NbHf<sub>2</sub>TiO<sub>8</sub> (Cmm2, no. 35) by PET-OMat-S (machine-learned potential) → bulk modulus B<sub>0</sub> 208 GPa
naquite (FeSi), -1% (111) biaxial strain by LDA → strain energy 3.581 meV/atom, mean biaxial stress (tension positive) -5.519 GPa
chalcopyrite CdSnAs2 (I-42d) by revPBE → volume per atom 30.8 Å³ per atom
CuCoTi<sub>2</sub> (P4/mmm, no. 123), -2% (100) biaxial strain by PBE → c-axis length 6.164 Å, volumetric mass density 6.578 g cm⁻³, ⟨d<sub>NN</sub>⟩ 2.597 Å, distance from titanium to the closest atom in its first coordination shell 2.577 Å, maximum first-shell Ti–neighbour separation r<sub>max</sub> 3.219 Å, lattice strain perpendicular to the (100) planes 3.181 %
Cu2CdSnO4 (P-3m1) by r²SCAN → volume per atom 14.5 Å³ per atom
GaCuS<sub>2</sub> (P4/mmm, no. 123), keeping the CuGaSe<sub>2</sub> lattice by PBEsol → electronic density of states near the Fermi level (within about 0.2 eV) 0.461 states/eV per atom, avg. Fermi velocity v<sub>F</sub> 6.285 10⁵ m/s
SiHfSe<sub>4</sub> (Cmmm, no. 65) by PET-OMAD-S (machine-learned potential) (remark: without LO-TO splitting) → highest phonon wavenumber at q = 0 (without LO–TO splitting) 376 cm⁻¹
Ba2SnTiO6 (Amm2) by PBEsol → effective mass of electrons 0.41 mₑ
Ga4InN5 (R-3m) by PBEsol → volume per atom 10.0 Å³ per atom
Be<sub>2</sub>CaAs<sub>2</sub> (P-3m1, no. 164) by r²SCAN → length of lattice vector a 3.879 Å, c-axis length 6.799 Å, volumetric mass density 3.898 g cm⁻³, ⟨d<sub>NN</sub>⟩ 2.452 Å, distance from calcium to the closest atom in its first coordination shell 2.943 Å, maximum first-shell Ca–neighbour separation r<sub>max</sub> 2.943 Å; vs expt.: a = 3.876 Å (Guinier powder X-ray diffraction)
KCsCl<sub>2</sub> (Cmcm, no. 63) by revPBE+D3(BJ) → lowest Γ-point phonon frequency excluding acoustic modes (imaginary reported as negative) 27.31 cm⁻¹
SnSiGe<sub>2</sub> (P-4m2, no. 115), uniaxially strained by +3.6% along [001] by PBE → length of lattice vector a 4.131 Å, c-axis length 12.27 Å, volumetric mass density 4.634 g cm⁻³, ⟨d<sub>NN</sub>⟩ 2.548 Å, distance from tin to the closest atom in its first coordination shell 2.656 Å, maximum first-shell Sn–neighbour separation r<sub>max</sub> 2.669 Å
HfCoSi (F-43m), -2.25% biaxial strain in the (110) plane by PBE → magnetic moment per atom 0.21 μ_B/atom
MgI<sub>2</sub> (R-3m, no. 166), -1.5% (0001) biaxial strain by PBE+D3(BJ) → lowest Γ-point phonon frequency excluding acoustic modes (imaginary reported as negative) 65.71 cm⁻¹
GaV<sub>3</sub>Nb<sub>3</sub>Ge (R3, no. 146) by PET-OMAD-S (machine-learned potential) → bulk modulus B<sub>0</sub> 157 GPa
AlIn<sub>4</sub>N<sub>5</sub> (C2/m, no. 12), -2% (001) biaxial strain by PBE+D3 → hole effective mass (harmonic mean over directions) 0.496 mₑ
ZrHfS<sub>4</sub> (P2/m, no. 10) by WC (remark: doubtful) → effective mass of electrons 0.53 mₑ
rutile-type SiO<sub>2</sub>, under +4.5% shear between [001] and [110] by SevenNet-l3i5 (machine-learned potential) → strain energy 9.689 meV/atom, shear stress τ 8.555 GPa
AlB<sub>5</sub>P<sub>6</sub> (Amm2, no. 38) by rev-vdW-DF2 → volume per atom 17.0 Å³ per atom
SnMo<sub>3</sub>S<sub>4</sub>Se<sub>4</sub> (Pmm2, no. 25) by GFN1-xTB (tight binding) (remark: doubtful: it relaxed to a cell whose proportions differ from the given one's by over 8%) → bulk modulus B<sub>0</sub> 50 GPa
PbB<sub>2</sub>GeO<sub>6</sub> (R-3, no. 148) by PBEsol → hole effective mass (harmonic mean over directions) 1.620 mₑ, VRH shear modulus G 57.72 GPa, E<sub>VRH</sub> 151.3 GPa, elastic constant C<sub>11</sub> 296.7 GPa, elastic constant C<sub>12</sub> 95.27 GPa
LiAgCl<sub>2</sub> (R-3m, no. 166), uniaxially strained by -1% along [0001] by PBEsol → strain energy 0.229 meV/atom, longitudinal stress in uniaxial tension (+) or compression (−) -0.317 GPa
Sb<sub>2</sub>Se<sub>2</sub>Te, 2D sheet, strained -1.5% along both in-plane axes by MACE-MPA-0 (machine-learned potential) → strain energy 2.885 meV/atom, avg. in-plane σ<sub>2D</sub> (tension > 0) -1.038 N/m
Zr<sub>2</sub>CN (P4/mmm, no. 123) by r²SCAN → length of lattice vector a 3.287 Å, c-axis length 13.98 Å, volumetric mass density 6.873 g cm⁻³, ⟨d<sub>NN</sub>⟩ 2.294 Å, distance from nitrogen to the closest atom in its first coordination shell 2.289 Å, maximum first-shell N–neighbour separation r<sub>max</sub> 2.377 Å